First-principles data

mercury ferrite (#227) was studied in HSE06, where its Young's modulus E from the HSE06 hybrid functional equals 135 GPa, its shear modulus G equals 49.4 GPa and its bulk modulus calculated with the HSE06 hybrid functional equals 169 GPa. Within HSE06, ramsdellite TiO2 (Pnma) is found to have a Young's modulus E from the HSE06 hybrid functional of 158 GPa, a shear modulus G of 63.2 GPa, a bulk modulus calculated with the HSE06 hybrid functional of 106 GPa and a Poisson ratio ν of the polycrystalline aggregate of 0.251. As measured, it has a bulk modulus of 309 GPa (quasi-hydrostatic compression in a laser-heated diamond anvil cell). As measured, TiO2 (phase not stated) has a shear modulus of 113 GPa (polycrystal, 298 K). As measured, TiO2 (rutile, P42/mnm) has a Young's modulus of 283 GPa (ceramic).